Calculated properties

* GaInAl2O6 in No. 164, ε_biax = +1.6% in the (0001) plane: DFT (PBE) lattice constant a 3.243 Å, lattice constant c 11.82 Å, density 5.157 g/cm³, mean distance to the nearest neighbour 1.943 Å, shortest distance from Ga to its first shell of neighbours 2.103 Å, longest distance from Ga to its first shell of neighbours 2.103 Å
* TiNb2CN2 in P3m1: DFT (PBEsol) energy of formation -1.21 eV/atom
* Zr4WC5 in R-3m, +1% biaxial strain in the (0001) plane: LDA (VWN) density of states within about 0.2 eV of the Fermi level 0.249 states/eV per atom
* cubic Laves phase Co2Ta, uniaxially strained by +1.2% along [001]: CHGNet 0.3.0 (machine-learned potential) volume 12.7 Å³/atom; vs measured: unstrained Co2Ta (Fd-3m): volume = 12.59 Å³/atom (diffraction)